Ta2HfC3 in Cmcm, #63 by rev-vdW-DF2 (remark: doubtful) => near-Fermi-level density of states (DOS, window half-width ≈ 0.4 eV) 0.280 states/eV per atom
reidite (ZrSiO4) in I41/a by MACE-MPA-0 (machine-learned potential) => formation energy per atom -3.20 eV atom⁻¹; vs measured: ZrSiO4 (I41/amd): formation enthalpy = -3.496 eV/atom (298 K, NIST-JANAF thermochemical tables)
ordered ZnSe0.5Te0.5 in P-4m2, #115 by Stillinger-Weber (force field) => compression modulus 75 GPa
Co3Ir(110) surface in Cmc2_1, #36, 8.7 Å film by SevenNet-0 (machine-learned potential) => surface energy 2.26 J/m²
Ag3AsO4 in P-43n, #218 by PBEsol+D3(BJ) => near-Fermi-level density of states (DOS, window half-width ≈ 0.4 eV) 0.314 states/eV per atom
Cu2BaS2(100) surface in I4/mmm, #139, 7.7 Å film by PBEsol => VBM depth below vacuum 3.77 eV
MnMg2B6 in C2/m, #12 by PBE => shortest interatomic distance 1.730 Å
Sn3CGe2 in P3m1, neutral Sn vacancy (next to 1 C), 24-atom cell, from the pure elements by PET-OMAD-S (machine-learned potential) => formation energy E_f 1.97 eV
MgZn3O4 in Pm-3m, neutral Mg-on-Zn antisite, 32-atom cell, from the pure elements by TPSS (remark: doubtful: it includes the strain energy of another functional's geometry) => formation energy E_f -2.91 eV
β-GaSe in P6_3/mmc, #194, bismuth at the selenium position (Bi_Se), under -0.8% of biaxial strain in the (0001) plane, 25% Bi by PBE+D3(BJ) => a-axis length 3.737 Å, c-axis length 16.77 Å, avg. dopant–NN distance (3 neighbors) 2.806 Å, atomic volume change ΔΩ/Ω0 4.371 %
Cr2MnO4 in I4_1md, #109, neutral manganese antisite on the chromium site (Mn_Cr), 28-atom cell, from the pure elements by LDA (remark: doubtful: it includes the strain energy of another functional's geometry) => formation energy E_f 1.05 eV
AlNb2N3 in C2/m, #12, sulfur at the nitrogen position (S_N) (next to 3 Al and 3 Nb), 1 in 18 by MACE-MPA-0 (machine-learned potential) => substitution energy 1.77 eV
Ga2TeSe in P3m1, sheet, 3 layers by PBEsol+D3(BJ) => calculated energy gap 0.59 eV; vs measured: GaTe0.5Se0.5 (alloy, monoclinic, C2/m): band gap = 1.8 eV (nanostructure, photoluminescence)
ordered BiSbSe1.5S0.5Te in Pm, #6 by LDA => atomic volume 27.8 Å3/atom
SiC in R3m, Bi substituting for Si, under +2% of biaxial strain in the (111) plane, 1 in 16 by HSE06+D3(BJ) => calculated largest gap near EF 2.120 eV, calculated energy gap between occupied and unoccupied states 0.000 eV; vs measured: undoped SiC (4H, P63mc): band gap = 3.26 eV (below 5 K)
ordered Sn0.5Si0.25Ge0.25O2 in Immm, #71 by r²SCAN => mh* (harmonic average over directions) 1.375 m₀, G_Hill 126.7 GPa, E_Hill 323.9 GPa, highest Gamma-point phonon wavenumber of the calculated cell 834.8 cm^-1, energy relative to the composition-weighted average of SnSiO4 and SnGeO4 in their Cmmm forms 3.119 meV atom⁻¹
BN in P-6m2, neutral N vacancy (site 2 of 2), under -3% of biaxial strain in the (0001) plane, 36-atom cell, B-rich by rev-vdW-DF2 => formation energy E_f 4.34 eV
Au(110) surface in Im-3m, #229, 6.9 Å film by MACE-MPA-0 (machine-learned potential) => surface energy 0.74 J/m²; vs measured: Au (fcc, Fm-3m): mean surface energy = 1.4 J/m²
ordered In0.5Ga0.5P0.5As0.5 in Cm, #8 by GFN1-xTB (tight binding) => atomic volume 24.4 Å3/atom
AlRu2Ta(110) surface in P4/mmm, #123, 8.7 Å film by PBEsol => near-Fermi-level density of states (DOS, window half-width ≈ 0.2 eV) 0.589 states/eV per atom
Pt3S3TeSe2, two-dimensional crystal by LDA+SOC (remark: doubtful) => electron affinity χ 4.24 eV
NaK2Cl3 in P-3m1, #164, cadmium at the sodium position (Cd_Na), 1 in 4 by revPBE (remark: doubtful: it includes the strain energy of another functional's geometry) => substitution energy 3.12 eV
RuZrSr2O6 in I4/m, #87, fluorine at the oxygen position (F_O) (6-fold site), 16.7% F by HSEsol => total spin magnetic moment of the cell 1 μ_B, maximum local spin moment 0.817 μ_B
ordered In0.75Al0.25As0.5P0.25Sb0.25 in Amm2, #38 by LDA => energy relative to the composition-weighted average of In3AlP3Sb and In3AlAs3Sb in their Amm2 forms 2.354 meV atom⁻¹